DFT results

cubic Na2MgF4 (Fd-3m, no. 227) / HSE / calculated Eg^dir: 8.64 eV
trigonal In2TiBr6 (P-31m, no. 162) / HSE / calculated Eg^dir: 0.98 eV
tetragonal MgZn2P2 (P42/nmc, no. 137) / HSE / calculated Eg^dir: 1.76 eV
hexagonal CaWN2 (P63/mmc, no. 194) / HSE / calculated Eg^dir: 1.58 eV
monoclinic H2IClO5 (Cm, no. 8) / r²SCAN+D4 / calculated Eg^dir: 2.30 eV
triclinic C5H8O4Se2 (P1, no. 1) / r²SCAN+D4 / calculated Eg^dir: 3.16 eV
monoclinic Li2CdCl4 (Cm, no. 8) / r²SCAN+rVV10 / calculated Eg^dir: 4.66 eV
monoclinic calcium yttrium oxoborate (Cm, no. 8) / r²SCAN / calculated Eg^dir: 5.14 eV
rhombohedral lanthanum cobaltate (R-3c, no. 167), spin polarization neglected / r²SCAN+U / calculated Eg^dir: 1.44 eV [expt.: LaCoO3 (rhombohedral distorted perovskite, R-3c): band gap 0.6 eV]
BaSrHg2O4 (R3m) / HSEsol / calculated Eg^dir: 4.17 eV / ρ_calc: 6.84 g/cm³ / E_hull (compound itself excluded from the hull): 23 meV per atom
monoclinic CaHfTa2O8 (P2, no. 3) / HSE / calculated Eg^dir: 5.83 eV
monoclinic ordered La2IBr0.5Cl1.5 (Cm, no. 8) / HSEsol / calculated Eg^dir: 0.76 eV / ρ_calc: 4.58 g/cm³ / E_hull (compound itself excluded from the hull): 76 meV per atom
monoclinic Sr3Al2P4 (C2/c, no. 15) / HSE / calculated Eg^dir: 1.97 eV / ρ_calc: 3.27 g/cm³ / E_hull (compound itself excluded from the hull): -45 meV per atom
hexagonal MgHfO2 (P63/mmc, no. 194) / HSE / calculated Eg^dir: 2.50 eV
tetragonal lithium hydroselenide (P4/nmm, no. 129) / r²SCAN+rVV10 / calculated Eg^dir: 2.51 eV
tetragonal AsTeO4F (P4/n, no. 85) / r²SCAN+D4 / calculated Eg^dir: 4.20 eV